DFT results

In experiments on unstrained CaO (Fm-3m), the highest zone-centre phonon is 295 cm⁻¹ (infrared dielectric response).
Task: estimate the r²SCAN+D3(BJ) result for rock-salt CaO in Fm-3m (+1.6% uniaxial strain along [110]) (remark: without LO-TO splitting).
Answer: highest optical phonon frequency at Γ 302 cm^-1

Q: What does GGA-PBEsol give for Cu1 La2 Zn1 in Amm2 (remark: without LO-TO splitting)?
A: The highest optical phonon frequency at Γ is 170 cm^-1.

Q: What does PET-OMat-S (machine-learned potential) give for BeCd2Te3 in Cc (remark: without LO-TO splitting)?
A: The highest optical phonon frequency at Γ is 423 cm^-1.

Q: What does PET-OMAD-S (machine-learned potential) give for Ag1 Na1 S1 in P6_3/mmc (remark: without LO-TO splitting)?
A: The highest optical phonon frequency at Γ is 227 cm^-1.